{"compound": "Ga8P3NAs4", "space_group": "R3m", "method": "r2SCAN", "remark": "doubtful", "C44 [GPa]": 46.73, "Poisson's ratio (Hill)": 0.246, "empirical-model Hv [GPa]": 7.700, "polycrystalline P-wave velocity [km/s]": 5.530, "polycrystalline transverse sound velocity [km/s]": 3.208, "Debye temperature from elastic wave velocities [K]": 389.2}
{"compound": "wurtzite InN", "method": "PBEsol", "C44 [GPa]": 47.66, "Poisson's ratio (Hill)": 0.324, "empirical-model Hv [GPa]": 8.142, "polycrystalline P-wave velocity [km/s]": 5.475, "polycrystalline transverse sound velocity [km/s]": 2.795, "Debye temperature from elastic wave velocities [K]": 374.0, "experiment": "Vickers hardness = 11.2 GPa, Debye temperature = 674 K (300 K); InN (P63mc): C44 = 55 GPa (film, grazing-incidence inelastic x-ray scattering)"}
{"compound": "rhombohedral InBSb2", "space_group": "#160", "method": "PET-OMAD-S (machine-learned potential)", "C44 [GPa]": 25.35, "Poisson's ratio (Hill)": 0.322, "empirical-model Hv [GPa]": 3.413, "polycrystalline P-wave velocity [km/s]": 3.756, "polycrystalline transverse sound velocity [km/s]": 1.926, "Debye temperature from elastic wave velocities [K]": 219.2}
{"compound": "hexagonal InGaSe3", "space_group": "#194", "method": "PBE", "remark": "doubtful", "C44 [GPa]": 24.58, "Poisson's ratio (Hill)": 0.362, "polycrystalline P-wave velocity [km/s]": 3.754, "polycrystalline transverse sound velocity [km/s]": 1.745, "Debye temperature from elastic wave velocities [K]": 197.8}
{"compound": "cubic K", "space_group": "#225", "method": "PBE+D3(BJ)", "C44 [GPa]": 3.13}
{"compound": "W2AlN", "space_group": "P63/mmc", "method": "PET-OMat-S (machine-learned potential)", "C44 [GPa]": 107.2}
{"compound": "tetragonal HfVO4", "space_group": "#109", "method": "SevenNet-l3i5 (machine-learned potential)", "C44 [GPa]": 78.96, "Poisson's ratio (Hill)": 0.308, "polycrystalline P-wave velocity [km/s]": 6.418, "polycrystalline transverse sound velocity [km/s]": 3.380, "Debye temperature from elastic wave velocities [K]": 497.5}
{"compound": "cubic MgZnSc4O8", "space_group": "#216", "method": "PBE", "C44 [GPa]": 89.41, "Poisson's ratio (Hill)": 0.282, "polycrystalline P-wave velocity [km/s]": 7.976, "polycrystalline transverse sound velocity [km/s]": 4.393, "Debye temperature from elastic wave velocities [K]": 632.3}
{"compound": "tetragonal GaAl4Sb5", "space_group": "#82", "method": "PET-OMAD-S+D3(BJ) (machine-learned potential)", "C44 [GPa]": 38.49}
{"compound": "hexagonal HfTaNb2N4", "space_group": "#187", "system": "P-6m2 order with 20% unlike pairs", "method": "PET-OMat-S (machine-learned potential)", "C44 [GPa]": 150.2, "maximum zone-centre phonon frequency ω_max of the modelled cell [cm⁻¹]": 654.4, "relative energy taking the P-6m2 atomic ordering with 40% unlike-species pairs as zero [meV/atom]": -4.329}
{"compound": "tetragonal Hg5S2Se3", "space_group": "#119", "method": "Stillinger-Weber (force field)", "C44 [GPa]": 25.10, "Poisson's ratio (Hill)": 0.340, "polycrystalline P-wave velocity [km/s]": 3.255, "polycrystalline transverse sound velocity [km/s]": 1.604, "Debye temperature from elastic wave velocities [K]": 179.0}
{"compound": "Na2CaNI", "space_group": "P4/mmm", "method": "PBE", "remark": "doubtful", "C44 [GPa]": 26.69, "Poisson's ratio (Hill)": 0.203, "polycrystalline P-wave velocity [km/s]": 4.433, "polycrystalline transverse sound velocity [km/s]": 2.706, "Debye temperature from elastic wave velocities [K]": 311.4}
{"compound": "tetragonal NbMo3", "space_group": "#123", "method": "SevenNet-0 (machine-learned potential)", "C44 [GPa]": 40.57, "Poisson's ratio (Hill)": 0.422, "polycrystalline P-wave velocity [km/s]": 5.500, "polycrystalline transverse sound velocity [km/s]": 2.015, "Debye temperature from elastic wave velocities [K]": 267.9}
{"compound": "rhombohedral CdNiTe2", "space_group": "#166", "method": "PET-OMat-S (machine-learned potential)", "C44 [GPa]": 21.29, "Poisson's ratio (Hill)": 0.324, "polycrystalline P-wave velocity [km/s]": 3.349, "polycrystalline transverse sound velocity [km/s]": 1.708, "Debye temperature from elastic wave velocities [K]": 199.3}
{"compound": "face-centered cubic Cu", "method": "PBE", "C44 [GPa]": 78.05, "Poisson's ratio (Hill)": 0.338, "polycrystalline P-wave velocity [km/s]": 4.840, "polycrystalline transverse sound velocity [km/s]": 2.393, "Debye temperature from elastic wave velocities [K]": 349.4, "experiment": "C44 = 75.4 GPa (cubic, single crystal, 298 K), Poisson's ratio = 0.35 (fcc), longitudinal speed of sound = 4.76 km/s (293 K, ultrasonic), transverse speed of sound = 2325 m/s, or 2.325 km/s (298 K, annealed), Debye temperature = 343 K (fcc)"}
{"compound": "B2 NiAl", "method": "PBE", "C44 [GPa]": 117.9, "Poisson's ratio (Hill)": 0.308, "polycrystalline P-wave velocity [km/s]": 6.583, "polycrystalline transverse sound velocity [km/s]": 3.467, "Debye temperature from elastic wave velocities [K]": 502.5, "experiment": "C44 = 112.1 GPa (single crystal), Poisson's ratio = 0.307"}
{"compound": "rhombohedral ScInO3", "space_group": "#155", "method": "SevenNet-l3i5 (machine-learned potential)", "C44 [GPa]": 65.44}
{"compound": "NaCl-type SnSb", "method": "LDA", "C44 [GPa]": 17.76, "Poisson's ratio (Hill)": 0.291, "polycrystalline P-wave velocity [km/s]": 3.816, "polycrystalline transverse sound velocity [km/s]": 2.071, "Debye temperature from elastic wave velocities [K]": 226.5, "experiment": "SnSb (rhombohedral, incommensurately modulated superlattice, R-3m): Debye temperature = 208 K (calorimetric, specific heat)"}
{"compound": "hexagonal Cu2BiSb", "space_group": "#187", "method": "PET-OMAD-S (machine-learned potential)", "C44 [GPa]": 36.39, "Poisson's ratio (Hill)": 0.326, "polycrystalline P-wave velocity [km/s]": 3.573, "polycrystalline transverse sound velocity [km/s]": 1.817, "Debye temperature from elastic wave velocities [K]": 224.2}
{"compound": "Zn2CdHgTe4", "space_group": "P-42m", "method": "PET-OMat-S (machine-learned potential)", "C44 [GPa]": 24.29}
{"compound": "trigonal MgZn3S2Te2", "space_group": "#156", "method": "PET-OMAD-S (machine-learned potential)", "C44 [GPa]": 19.96, "Poisson's ratio (Hill)": 0.317, "polycrystalline P-wave velocity [km/s]": 4.303, "polycrystalline transverse sound velocity [km/s]": 2.228, "Debye temperature from elastic wave velocities [K]": 256.1}
{"compound": "Hg3SeTe2", "space_group": "P3m1", "method": "MACE-MPA-0 (machine-learned potential)", "C44 [GPa]": 12.22, "Poisson's ratio (Hill)": 0.334, "polycrystalline P-wave velocity [km/s]": 2.766, "polycrystalline transverse sound velocity [km/s]": 1.382, "Debye temperature from elastic wave velocities [K]": 141.0}
{"compound": "tetragonal CsHg4As3", "space_group": "#123", "method": "PET-MAD-S 1.6 (machine-learned potential)", "C44 [GPa]": 8.50, "Poisson's ratio (Hill)": 0.324, "polycrystalline P-wave velocity [km/s]": 2.092, "polycrystalline transverse sound velocity [km/s]": 1.068, "Debye temperature from elastic wave velocities [K]": 116.1}
{"compound": "tetragonal Sn4SeSTe2", "space_group": "#123", "method": "PET-OMat-S (machine-learned potential)", "C44 [GPa]": 10.38, "Poisson's ratio (Hill)": 0.313, "polycrystalline P-wave velocity [km/s]": 3.670, "polycrystalline transverse sound velocity [km/s]": 1.916, "Debye temperature from elastic wave velocities [K]": 205.7}